Computed values

Crystal & Space group & System & Functional & Remark & Result & lab value \\
\hline
CoIr5 & Cmmm & - & r²SCAN & - & G-modulus 204 GPa; Young's modulus (Y) 510 GPa & - \\
Ge2TeSe & R3m & - & HSE06+D3 & - & calculated bandgap 0.73 eV & - \\
Ga7AlP8 & No. 216 & point defect Nb_Al & the study of a defect in HSE06 (with r²SCAN's lattice and size correction) & - & HSE06 donor ionization energy 1.70 eV; HSE06 defect acceptor level above the VBM 2.21 eV; deepest defect level from the nearest band edge (HSE06) 0.57 eV & - \\
In7GaSb24S48 & No. 8 & - & HSE06+D3 & - & calculated E_gap with SO coupling 1.90 eV; ρ 4.56 g cm⁻³; energy relative to competing phases 114 meV/atom & - \\
CsAlO2 & No. 227 & (1 1 1) surface & HSE06, as a correction to r²SCAN+rVV10 & from the mean of two faces 1.7 eV apart; about 0.7 eV less on a face of like energy & ionization energy (HSE06) 5.32 eV; E_vac − EC (HSE06) -0.90 eV & - \\
CuPdAsSe2 & Cmc21 & - & r²SCAN+rVV10 & - & calculated bandgap 0.00 eV & - \\
RbCO2N6 & P-1 & - & HSE06 & - & calculated bandgap 4.34 eV & - \\
KAl(SO4)2 & P-3m1 & (0001) surface & r²SCAN & - & ionization potential (IP) 5.99 eV & - \\
1T'-TaTe2 & - & - & vdW-DF-cx & - & magnetization M 0.00 μ_B/atom & - \\
CaNiF6 & R-3 & - & r²SCAN & - & G-modulus 19 GPa; Young's modulus (Y) 46 GPa & - \\
Na2ZrN2 & No. 164 & - & vdW-DF3-opt2 & - & exfoliation energy (E_exf) 21.41 meV Å⁻² & - \\
PdIn32As7P24 & No. 8 & - & r²SCAN+rVV10 & - & formation energy from the elements -0.32 eV per atom & - \\
CsCl-type RuGa & - & - & r²SCAN & - & mean atomic volume 13.5 Å³/atom & volume 13.64 Å³/atom (diffraction) \\
ZrTaSb & No. 139 & (1 1 0) surface, slab: large & RPBE & - & RPBE-calculated hydrogen adsorption energy ΔE_H* -1.208 eV & - \\
GdHg & No. 221 & - & r²SCAN & - & ρ 11.44 g cm⁻³; energy relative to competing phases -80 meV/atom; cohesive energy of the solid 2.79 eV per atom; total density of states (TDOS) at EF 0.70 per eV per atom & - \\
Nb2SiTe4 & P-1 & - & r²SCAN+D4 & - & bulk elastic modulus 37 GPa & - \\
Dy3Cd5 & Cmmm & - & r²SCAN & 4f moments left out & magnetization M 0.00 μ_B/atom & - \\
CaRhBi2 & P4/nmm & - & r²SCAN+rVV10 & - & ρ 9.20 g cm⁻³; energy relative to competing phases 32 meV/atom; cohesive energy of the solid 3.84 eV per atom; total density of states (TDOS) at EF 0.51 per eV per atom & - \\
Nb3Se2 & I4/mmm & - & optB86b-vdW & - & magnetization M 0.00 μ_B/atom & - \\
LiSmW2O8 & I-4 & - & HSE06 & 4f levels left out & calculated minimum vertical gap between the valence and conduction bands 5.56 eV & - \\
BaZn12 & No. 139 & (1 1 0) surface & r²SCAN & - & r²SCAN adsorption energy E_ads of molecularly adsorbed H2O -0.76 eV & - \\
K5GeAs3 & No. 62 & - & r²SCAN & - & bulk elastic modulus 18 GPa & - \\
Y2GaTe & No. 63 & - & r²SCAN & - & ρ 5.87 g cm⁻³; energy relative to competing phases 8 meV/atom; cohesive energy of the solid 4.53 eV per atom; total density of states (TDOS) at EF 0.59 per eV per atom & - \\
Cr4ZnGaC2 & No. 187 & - & r²SCAN & - & bulk elastic modulus 135 GPa & - \\
Pb3TiO5 & No. 4 & - & HSE06 & - & calculated bandgap 3.60 eV & - \\
BaPtAs & P213 & - & r²SCAN & - & mean atomic volume 25.8 Å³/atom & - \\
PrSi2 & No. 141 & - & r²SCAN & - & mean atomic volume 21.2 Å³/atom & - \\
Ba6AgIn3 & Amm2 & - & r²SCAN+rVV10 & - & bulk elastic modulus 20 GPa & - \\
LiTaO2 & No. 194 & - & r²SCAN+rVV10 & - & formation energy from the elements -2.63 eV per atom & - \\
V2Cu & Immm & (015) surface & r²SCAN & - & γ_surf 2.31 J m-2 & - \\
Co8Rh15TiS32 & No. 160 & - & r²SCAN & - & largest local moment 2.12 μ_B; saturation magnetic polarisation Js 0.00 T; magnitude of the spin polarization at the Fermi level 19 %; energy advantage of parallel spin alignment over the best alternative arrangement -75 meV per magnetic atom & - \\
CuHg8Zn7O16 & C2/m & - & r²SCANh & - & formation energy from the elements -0.90 eV per atom & - \\